Calculated properties

According to PBEsol+D3(BJ), an isolated sheet of In₃Al₂GaSe₆ (strained +2.25% along both in-plane axes) (remark: doubtful) has an ionization potential of 5.89 eV.
According to AM05, AlRh₂ (I4/mmm) has a lowest optical phonon at the zone centre (negative if imaginary) of 128.0 cm⁻¹.
According to LAK, ScRuGe (P6̄2m) (-1.2% isotropic strain within the (0001) plane) has a volume of 16.5 Å³ per atom.
According to r2SCAN, Li₄Co₃OF₈ (Cm) (under biaxial strain of +2% in the (100) plane, other dimensions fixed) has a largest spin moment on one atom of 2.629 μB, an energy relative to the unstrained cell of 5.041 meV/atom and a mean in-plane stress, positive in tension of 4.131 GPa.
At the PBE+D3 level, AgLiCl₂ (R3̄m) (+1% strain applied along the [0001] axis) shows a volume of 19.3 Å³ per atom.
At the PBEsol level, orthorhombic SrRuO₃ shows a volume of 11.9 Å³ per atom. Experimentally, it has a volume of 12.08 Å³/atom (diffraction).
At the r2SCAN level, Ni₃N₄ (Fd3̄m) shows a volume of 8.8 Å³ per atom.
At the SevenNet-0 (machine-learned potential) level, Al3N2P (Imm2) shows a volume of 13.2 Å³ per atom.
According to r2SCAN, FePt₂Pd (P4/mmm) (remark: not the ground state; without LO-TO splitting) has a top optical phonon of 215 cm⁻¹.
According to PBEsol+D3(BJ), Sb2SSeI2 (Pmn21) (-1% biaxial strain in the (001) plane) (remark: doubtful: the k-points may have missed a band edge, or a crossing of bands) has a theoretical band gap of 1.35 eV.
At the r2SCAN+rVV10 level, Ge2SSe (R-3m) (remark: without LO-TO splitting) shows a top optical phonon of 201 cm⁻¹.
At the MACE-MPA-0 (machine-learned potential) level, Cd₂AsCl (R3̄m) shows a lowest optical phonon at the zone centre (negative if imaginary) of -64.09 cm⁻¹.
At the PBEsol level, ordered Zr₀.₅Ti₀.₅N (Cmmm) (+0.5% isotropic strain within the (010) plane) shows a density of states within about 0.4 eV of the Fermi level of 0.384 states/eV per atom, an energy relative to the unstrained cell of 0.831 meV/atom and a mean in-plane stress, positive in tension of 2.646 GPa.
According to r2SCAN, shandite-type Ni₃Pb₂Se₂ (R3̄m) (+1.5% isotropic strain within the (101̄0) plane) has a theoretical band gap of 0.00 eV.
According to LDA, rock-salt ZnO (Fm-3m) (+2% biaxial strain in the (111) plane, other dimensions held) has an energy relative to the unstrained cell of 10.39 meV/atom and a mean in-plane stress, positive in tension of 8.953 GPa.
According to PBEsol, CsLaS₂ (R3̄m) (under biaxial strain of +3% in the (0001) plane, other dimensions fixed) (remark: without LO-TO splitting) has a top optical phonon of 223 cm⁻¹.
At the PET-OMAD-S (machine-learned potential) level, Pb₂ScNbO₆ (P4/mmm) shows a volume of 13.3 Å³ per atom.
According to PBE, PbSrHfSnO₆ (Pmmm) (pressure: 12 GPa) has a volume of 13.2 Å³ per atom.
At the PET-OMat-S (machine-learned potential) level, B2 NiAl (Pm-3m) (-0.8% biaxial strain in the (111) plane) shows a lowest optical phonon at the zone centre (negative if imaginary) of 289.7 cm⁻¹.
At the PBE0 level, Ga₂HfZrP₄F₂ (Imm2) (pressure: 4 GPa) shows a theoretical band gap of 1.01 eV.
At the PBE level, ordered Sc₀.₅In₀.₅N (R3̄m) (+1% isotropic strain within the (0001) plane) shows a lattice constant a of 3.319 Å, a lattice constant c of 15.68 Å, a density of 6.254 g/cm³, a mean distance to the nearest neighbour of 2.300 Å, a shortest distance from In to its first shell of neighbours of 2.360 Å and a longest distance from In to its first shell of neighbours of 2.360 Å.
According to HSE06@PBE, Sr2ZrSnO6 (C2/m) has a theoretical smallest direct gap of 5.684 eV.
At the PBE level, trigonal Te (P3₁21) (-0.75% isotropic strain within the (101̄0) plane) shows a lattice constant c of 5.912 Å, a density of 6.081 g/cm³, a mean distance to the nearest neighbour of 2.889 Å, a shortest distance from Te to its first shell of neighbours of 2.887 Å, a longest distance from Te to its first shell of neighbours of 2.893 Å and a strain normal to the (10-10) plane of 0.891 %. Experimentally, unstrained Te (hexagonal, helical chains, P3121) has a = 4.45, c = 5.95 Å (295 K). Experimentally, unstrained Te (metallic, P3121) has a density of 6.25 g/cm³ (293 K).
At the PBEsol level, RbIn3Se2 (P-3m1) (on the lattice of RbAu3Se2) (remark: without LO-TO splitting) shows a top optical phonon of 168 cm⁻¹.